monoclinic K2TeI6: theory against experiment

### Band gap
| source | value | notes |
|---|---|---|
| DFT-PBE | 1.77 eV | calculated |
| experiment | 1.38 eV | optical gap, optical |